Computed values

ScHf2Pt3 [P4/mmm]; r2SCAN meta-GGA; formation energy: -1.12 eV per atom
TaWN2 [Cmc21]; BEEF-vdW; formation energy: -0.54 eV per atom
NaInS2 [R-3m], with the lattice vectors of NaInSe2; PBEsol+D3(BJ); calculated band gap: 1.61 eV [experiment: unstrained NaInS2 (R-3m): band gap = 2.3 eV]
ordered Cs0.5K0.5TlO [Cm]; HSE06 hybrid DFT; volume: 27.2 Å³ per atom
CaTl2SnSe4 [I-42m]; BEEF-vdW; elastic constant C44: -0.10 GPa
ordered Ga0.2Al0.8As [I-4]; GFN1-xTB (tight binding); volume: 22.1 Å³ per atom
Ca2HgO2Cl2 [C2/m]; r2SCAN meta-GGA (remark: without LO-TO splitting); highest zone-center phonon frequency: 602 cm⁻¹
CaBiS2Cl [C2/m]; r2SCAN meta-GGA; lowest optical phonon at the zone centre (negative if imaginary): 31.90 cm⁻¹; mean electronic relative permittivity: 5.314; long-wavelength refractive index (mean over directions): 2.305
ordered Si0.5Ge0.5 [Pmm2]; HSE06 hybrid DFT; calculated smallest direct gap: 1.212 eV
B-divanadium pentoxide; PET-OMat-S (machine-learned potential); volume: 10.7 Å³ per atom [experiment: V2O5 (Pmmn): volume = 12.91 Å³/atom (diffraction)]
SnGe5C2 [R3m], +0.75% biaxial strain in the (0001) plane; r2SCAN meta-GGA (remark: without LO-TO splitting); highest zone-center phonon frequency: 861 cm⁻¹
ordered Y3Sn0.5Ge0.5C [Fm-3m]; HSE06 hybrid DFT; volume: 22.7 Å³ per atom
CaAl2Se4 [Cccm]; HSE06 hybrid DFT; formation energy: -1.37 eV per atom
Re5Ga [Cmmm], +3% biaxial strain in the (100) plane; LDA (VWN); density of states within about 0.2 eV of the Fermi level: 1.050 states/eV per atom
Ba2ZnWSe6 [Fm-3m]; DFT-LDA (remark: doubtful: it includes the strain energy of another functional's geometry); formation energy: -0.85 eV per atom
AgCd2AlTe4 [I-42m], +1.5% biaxial strain in the (001) plane; DFT-LDA; energy relative to the unstrained cell: 1.954 meV/atom; mean in-plane stress, positive in tension: 0.701 GPa
Ge2Si [P3m1], ε_biax = -2.25% in the (0001) plane; PET-OMat-S (machine-learned potential); energy relative to the unstrained cell: 12.37 meV/atom; mean in-plane stress, positive in tension: -4.037 GPa
Ta3W2Ru [P3m1]; PET-MAD-S 1.6 (machine-learned potential) (remark: without LO-TO splitting); highest zone-center phonon frequency: 181 cm⁻¹
Sr3GeO [Imma]; revPBE0; calculated band gap: 1.28 eV
SrZrAu2 [P4/mmm]; HSE06 hybrid DFT; calculated band gap: 0.00 eV
Ti4AuC2Sb [P-6m2]; DFT (PBEsol); bulk modulus: 162 GPa
GeS2 (germanium disulphide) [P42/nmc]; HSE06+D3(BJ); calculated band gap: 2.37 eV [experiment: GeS2 (amorphous): optical gap = 3.07 eV]
Hf3S4Se2 [P3m1]; evGW0@r²SCAN; calculated smallest direct gap: 2.615 eV
CuIrSiS4 [Imma]; DFT (PBEsol); lowest optical phonon at the zone centre (negative if imaginary): 116.2 cm⁻¹
ordered Cd0.2Zn0.8Se0.8Te0.2 [R3m]; HSE06 hybrid DFT; volume: 25.4 Å³ per atom
ZrTe2 [R-3m], -2.4% uniaxial strain along [11-20]; vdW-DF3-opt2; volume: 30.6 Å³ per atom
columbite titanium(IV) oxide, uniaxially strained by +2.4% along [010], zero transverse strain; DFT (PBEsol); lowest optical phonon at the zone centre (negative if imaginary): 133.2 cm⁻¹; mean electronic relative permittivity: 7.375; long-wavelength refractive index (mean over directions): 2.716 [experiment: unstrained TiO2 (phase not stated): refractive index = 2.58; unstrained TiO2 (rutile, P42/mnm): electronic permittivity = 7.37 (weighted mean over directions)]
LaAuO2 [R-3m]; r2SCAN meta-GGA; lowest optical phonon at the zone centre (negative if imaginary): 82.33 cm⁻¹
WZnAl2 [I4/mmm]; r²SCAN+SOC; density of states within about 0.2 eV of the Fermi level: 0.067 states/eV per atom
H2InI5 [P1]; rVV10 (remark: doubtful); mean electron effective mass: 0.65 electron masses
SrBi2S4 [Cmcm]; r²SCAN+D4; formation energy: -1.09 eV per atom
Ta2VCo2Cu [C2/m]; r²SCAN+rVV10; volume: 13.1 Å³ per atom